Calculated properties

Compound, Symmetry, System, Theory, Remark, Result, experiment
Ta-W-Co compound TaWCo6, P-6m2, -, DFT-PBEsol, -, volume per atom 11.3 Å^3/atom, -
MgHfBi2, R-3m, -, AM05, -, density of states N(E) averaged over approximately EF ± 0.2 eV 0.370 states/eV per atom; average Fermi velocity 5.559 10⁵ m/s, -
ordered Mg2Sn0.5Ge0.5, P4/mmm, -, DFT-PBE, -, B0 46 GPa, -
CsSnI2Br perovskite, P4/mmm, -, SCAN, -, formation energy -1.25 eV atom⁻¹, -
lanthanum lutetium yttrium oxide LaLuY2O6, Pm, -1% uniaxial strain along [010], LAK, -, conduction-band effective mass 1.22 m0, -
chromium orthoborate, R-3c, -, SCAN, -, max. atomic spin moment ms 2.875 μ_B, -
ordered Hf0.2Zr0.8N, I4/m, +1.2% biaxial strain in the (100) plane, DFT-PBE, -, cell length c 4.641 Å; ρ_calc 8.317 g/cc; average nearest-neighbor distance ⟨dNN⟩ 2.270 Å; minimum distance from N to its nearest neighbors 2.247 Å; longest N–X distance (X = first-shell neighbor) 2.343 Å; out-of-plane strain normal to (100) -0.719 %, -
HfSiC2, P-4m2, -, LAK, doubtful: the gap is so narrow that the bands may be inverted, conduction-band effective mass 0.40 m0, -
alpha-gallium(III) arsenate, P3121, -1.5% biaxial strain in the (11-20) plane, MACE-MPA-0 (machine-learned potential), -, ΔE vs. the undeformed cell 1.476 meV atom⁻¹; average in-plane stress (tensile positive) -1.043 GPa, -
Ni-Cu-In compound NiCu7In4, P-3m1, at 8 GPa, DFT-r2SCAN, -, cell parameter a 4.239 Å; cell length c 10.63 Å; ρ_calc 9.669 g/cc; average nearest-neighbor distance ⟨dNN⟩ 2.579 Å; minimum distance from Cu to its nearest neighbors 2.551 Å; longest Cu–X distance (X = first-shell neighbor) 3.029 Å, -
copper lead tin sulfide Cu2PbSnS5, P3m1, -, vdW-DF-cx, -, calculated band-gap energy 0.00 eV, -
t-zirconium(IV) oxide, -, +2.4% uniaxial strain along [110], DFT (LDA), -, volume per atom 10.9 Å^3/atom, unstrained ZrO2 (P42/nmc): volume 11.16 Å³/atom (diffraction)
Li2PtF6, P42/mnm, +3% biaxial strain in the (001) plane, HSE06@PBE, -, calculated minimum direct band gap 4.679 eV, -
ordered GaSe0.5S0.5, P-6m2, -, PBE+D3(BJ), -, volume per atom 22.8 Å^3/atom, -
bismuth aluminum oxide BiAl3O6, Pm, -, SevenNet-l3i5 (machine-learned potential), without LO-TO splitting, top zone-centre optical mode 1083 cm^-1, -
1T-SnSSe, -, -0.8% biaxial strain in the (0001) plane, PBE+D3(BJ), -, out-of-plane strain normal to (0001) 0.770 %, -
VCuCl2F, C2/m, at 6 GPa, DFT-r2SCAN, -, max. atomic spin moment ms 2.560 μ_B, -
HfTiSi2, Pmn21, "+2% uniaxial strain along [100], other dimensions held", DFT-PBEsol, -, average nearest-neighbor distance ⟨dNN⟩ 2.536 Å; minimum distance from Hf to its nearest neighbors 2.663 Å; longest Hf–X distance (X = first-shell neighbor) 2.885 Å, -
bismuth manganese trioxide, R3m, -, AM05, doubtful: it includes the strain energy of another functional's geometry, formation energy -1.38 eV atom⁻¹, -
strontium lead zirconium oxide SrPbZr2O6, I-42m, +2% uniaxial strain along [100], SevenNet-0 (machine-learned potential), -, ΔE vs. the undeformed cell 3.048 meV atom⁻¹; uniaxial stress (tension positive) 3.402 GPa, -
GaAl2BAs4, Cm, at 1 GPa, PBE+D3, -, volume per atom 20.7 Å^3/atom, -
manganous oxide, P42/mmc, -, DFT (LDA), not the ground state, density of states N(E) averaged over approximately EF ± 0.2 eV 0.575 states/eV per atom; average Fermi velocity 2.852 10⁵ m/s; degree of spin polarisation around EF -0.73 %; max. atomic spin moment ms 3.389 μ_B, "MnO (phase not stated): ordered moment 4.58 μB (for Mn, type-II antiferromagnetic phase)"
molybdenum rhenium selenide MoReSe4, P-6m2, -, DFT-r2SCAN, -, density of states N(E) averaged over approximately EF ± 0.2 eV 0.530 states/eV per atom, -
PtSeTe, P3m1, -, optB88-vdW, -, density of states at the Fermi energy 0.338 states/eV per atom, -
CuVP2O8, P21/m, -, PBE+U, -, magnetic moment 0.00 Bohr magnetons per atom, -
MgZn2O3, C2/m, +0.75% biaxial strain in the (001) plane, MACE-MPA-0 (machine-learned potential), -, ΔE vs. the undeformed cell 1.146 meV atom⁻¹; average in-plane stress (tensile positive) 2.416 GPa, -
ordered Mg0.75Zn0.25O, R-3m, -, DFT-PBE, -, cell parameter a 3.025 Å; cell length c 29.57 Å; ρ_calc 4.301 g/cc; average nearest-neighbor distance ⟨dNN⟩ 2.129 Å; minimum distance from O to its nearest neighbors 2.117 Å; longest O–X distance (X = first-shell neighbor) 2.165 Å, -
tungstia, Cmcm, +2.4% biaxial strain in the (010) plane, DFT-PBE, -, cell parameter a 5.645 Å; lattice parameter b 5.418 Å; cell length c 7.718 Å; ρ_calc 6.522 g/cc; average nearest-neighbor distance ⟨dNN⟩ 1.839 Å; minimum distance from O to its nearest neighbors 1.803 Å, unstrained WO3 (P21/c): density 7.16 g/cm³ (specific gravity)
TlAlSe2, I4/mcm, "+2.25% biaxial strain in the (100) plane, other dimensions held", PBE0@PBE, -, calculated band-gap energy 1.61 eV, -
niobium tungsten molybdenum selenide NbW2MoSe8, P-6m2, -, GFN1-xTB (tight binding), doubtful: it relaxed to a cell whose proportions differ from the given one's by over 8%, min. optical phonon freq. at Γ (imag. as negative) 11.76 cm^-1, -
Co3NiSi4, R3, on the lattice of Co3PtSi4, DFT-r2SCAN, -, density of states N(E) averaged over approximately EF ± 0.2 eV 0.417 states/eV per atom, -
Mg3Zn2CdS3Se3, P31m, -, DFT-PBEsol, -, hole conductivity effective mass (directional harmonic mean) 0.340 m0, -